First-principles data

According to r2SCAN meta-GGA, intermetallic Sc3Ni2CuAl3 [#189] has a crystal density of 4.59 g/cc, an energy above the lowest-energy combination of other phases of 8 meV per atom, an E_coh of 4.59 eV atom⁻¹ and a DOS at the Fermi level of 0.58 per eV per atom.
In experiments on FeO(OH) (Pnma), the ordered moment is 4 μB (α (goethite), for Fe) and the saturation magnetisation is 0.0025 T (goethite, weak moment from uncompensated spins at vacancies). According to GGA-PBE, α-FeO(OH) has a maximum local magnetic moment of 3.40 μ_B, a net magnetization of 0.00 T and an energy by which FM order is favored over the best competing order of -431 meV per magnetic atom.
According to r2SCAN meta-GGA, CsFeO2 [I-42d] has a crystal density of 4.99 g/cc and an E_coh of 4.54 eV atom⁻¹.
At the r2SCAN meta-GGA level, ordered Cs0.8Rb0.2I [#87] shows a ΔHf of -1.76 eV atom⁻¹.
At the r2SCANh level, Ca2 O6 Sb1 Sc1 [#12] shows a ΔHf of -2.96 eV atom⁻¹.
At the r2SCAN meta-GGA level, BeNiO3 [P63/m] shows a net magnetic moment μ of 0.00 μB per atom.
According to r2SCAN+U, Li2Lu2FeO5 [P21/m] has a ΔHf of -2.85 eV atom⁻¹.
According to HSE06 hybrid DFT, LiZnIn2P3 (lithium zinc indium phosphide) [#119] has a calculated direct band gap of 1.57 eV.
At the r2SCAN+U level, Ba8Mn13Pt3O40 (barium manganese platinum oxide) [#10] shows a crystal density of 6.02 g/cc and an energy above the lowest-energy combination of other phases of 37 meV per atom.
At the diffusion Monte Carlo on cohesion (with LDA's fixed nodes, against r2SCAN) level, La2Al3I12Br3 [R32] shows a DMC correction to the cohesive energy of 0.11 eV atom⁻¹.
According to GGA-PBE, GdTiN2 (gadolinium titanium nitride) [#166] has a crystal density of 8.01 g/cc, an energy above the lowest-energy combination of other phases of 106 meV per atom, an E_coh of 6.41 eV atom⁻¹ and a DOS at the Fermi level of 0.34 per eV per atom.
At the r2SCAN+U level, Cr1 H1 O4 V1 [#7] shows an average volume per atom of 8.7 Å3/atom.
At the r2SCAN meta-GGA level, LiYSiO4 [Cc] shows a net magnetic moment μ of 0.00 μB per atom.
At the r2SCAN+U level, NaMn4O8 (sodium manganese oxide) [#1] shows a ΔHf of -1.93 eV atom⁻¹.
At the GGA-PBE level, intermetallic Nb5Ga13 [#65] shows a ΔHf of -0.32 eV atom⁻¹.
According to rev-vdW-DF2, KTiCl3 (potassium titanium chloride) [#194] has a crystal density of 2.70 g/cc, an energy above the lowest-energy combination of other phases of 65 meV per atom and a DOS at the Fermi level of 0.38 per eV per atom.
At the r2SCAN linear response, mean field level, VTcCl6 (vanadium technetium chloride) [#2] (transition: Néel) shows a T_N^MFA (linear response) of 398 K.
Measurements on BiCdO2I (alloy, I4/mmm) find a band gap of 2.52 eV (nanostructure, optical absorption edge). At the G0W0 with spin-orbit coupling level, BiCdO2I [Cmcm] shows a calculated electronic band gap of 2.68 eV.
According to GGA-PBE, NaMnF4 (sodium manganese fluoride) [#148] has a net magnetic moment μ of 0.67 μB per atom.
At the GGA-PBE level, O1 S1 Ti2 [#194] shows a shear elastic modulus of 52 GPa and a Young's modulus of elasticity of 140 GPa.
At the r2SCAN meta-GGA level, NaBa2ScO4 (sodium barium scandium oxide) [#123] shows an average volume per atom of 18.7 Å3/atom.
At the an optimally tuned hybrid (PBE-based, with a spin-orbit correction) level, ordered RbHg0.5Zn0.5F3 [#225] shows a calculated smallest vertical gap minus fundamental gap at the optimally tuned hybrid level of 0.00 eV.
At the r2SCAN+U level, F4 Fe2 Mn1 O2 [#58] shows a crystal density of 4.36 g/cc and an energy above the lowest-energy combination of other phases of 14 meV per atom.
According to GGA-PBE, Fe2O [Pn-3m] has an average volume per atom of 13.0 Å3/atom.